Simulation summary

SrAgCuSi2 (space group F222, orthorhombic) was studied in PBEsol, where its volume equals 18.2 Å³/atom. Within r²SCAN+D3(BJ)-ATM, KRbH2F4 (space group I422, tetragonal) (at 4 GPa) is found to have a volume of 12.9 Å³/atom. Nb2VAlN2 (space group Imm2, orthorhombic) was studied in PET-OMat-S (machine-learned potential), where its volume equals 12.7 Å³/atom. LiC2HO2 (space group P-1, triclinic) was studied in PET-MAD-S 1.6 (machine-learned potential), where its volume equals 9.8 Å³/atom. When it is measured, the volume is 9.79 Å³/atom (120 K, diffraction). Cu2GeSSe2 (space group Cmc21) (+2.4% biaxial strain in the (010) plane) was studied in HSE06, where its volume equals 21.4 Å³/atom. Within HSE06, ScCu4Al (space group F-43m, cubic) is found to have a volume of 14.0 Å³/atom. Within TPSS, TiV2C2 (space group R-3m) is found to have a volume of 10.6 Å³/atom. Ga3B4P7 (space group I-4m2, tetragonal) (-1% biaxial strain in the (100) plane) was studied in HISS, where its volume equals 14.6 Å³/atom. Li2O (space group Fm-3m, cubic) (+0.5% uniaxial strain along [001]) was studied in PET-MAD-S 1.6 (machine-learned potential), where its volume equals 8.0 Å³/atom. Measurements on unstrained Li2O (Fm-3m) find a volume of 8.19 Å³/atom (diffraction). Within LDA, Sr2AuN (space group R-3m, rhombohedral) is found to have a volume of 22.3 Å³/atom. Measurements on Sr2AuN (Cmcm) find a volume of 23.61 Å³/atom (diffraction). Pd2CuGa (space group P4/mmm, tetragonal) was studied in HSE12s, where its volume equals 13.9 Å³/atom. Within PBEsol, Cd2MgSTe2 (space group Imm2) is found to have a volume of 30.1 Å³/atom. Within MACE-MPA-0 (machine-learned potential), Al2Ga2SiO8 (space group C2/m, monoclinic) is found to have a volume of 10.2 Å³/atom. CdZnSe2 (space group P-4m2) was studied in r2SCAN, where its volume equals 25.7 Å³/atom. Within HSE06, RaInO6I (space group P312, trigonal) is found to have a volume of 16.7 Å³/atom. Sc4InSnC2 (space group P-6m2, hexagonal) was studied in r²SCAN-L, where its volume equals 18.3 Å³/atom. CaCuGa3 (space group F222, orthorhombic) was studied in PET-MAD-S 1.6 (machine-learned potential), where its volume equals 18.2 Å³/atom. Ta2Al (space group P63/mmc, hexagonal) was studied in LDA, where its volume equals 16.4 Å³/atom. Within PBEsol, rock-salt CsBr is found to have a volume of 46.7 Å³/atom. Within PBEsol, Y2IrSi (space group Amm2) is found to have a volume of 21.3 Å³/atom. AsBi5 (space group Cm) was studied in LDA, where its volume equals 32.3 Å³/atom. NaRb2TlF6 (space group R-3, rhombohedral) was studied in PET-OMAD-S (machine-learned potential), where its volume equals 17.2 Å³/atom. Within GFN1-xTB (tight binding), BAs (space group R-3m, rhombohedral) is found to have a volume of 13.5 Å³/atom. Measurements on BAs (F-43m) find a volume of 13.63 Å³/atom (diffraction). SnGe9Si2 (space group P3m1) was studied in LDA, where its volume equals 22.9 Å³/atom.